When BaTaO3 in #221 is calculated with DFT-r2SCAN (remark: doubtful: it includes the strain energy of another functional's geometry), the energy of formation is -3.14 eV per atom.
We ran DFT-PBEsol on Ga4PAsBiSb in #8 ((1+1) SL) and found that its energy of formation is -0.12 eV per atom.
When VTiC2 in #166 is calculated with AM05 (remark: doubtful: it includes the strain energy of another functional's geometry), the energy of formation is -0.70 eV per atom.
When LaYRh2As2 in #44 ((1+1) SL) is calculated with DFT-r2SCAN, the energy of formation is -1.25 eV per atom.
We ran DFT-PBEsol on LaTeF in #186 and found that its energy of formation is -2.54 eV per atom.
We ran PET-OMat-S (machine-learned potential) on YCuZnP2 in #156 and found that its energy of formation is -0.80 eV per atom.
When ordered Zr0.5Ti0.5Ge in #31 is calculated with PW91, the energy of formation is -0.67 eV per atom.
When SrSi2 (I41/amd) is measured, the formation enthalpy is -120.9 kJ/mol, or -0.4177 eV/atom (298 K, Knudsen effusion mass spectrometry and weight loss). When beta-SrSi2 in #141 is calculated with DFT-PBE, the energy of formation is -0.36 eV per atom.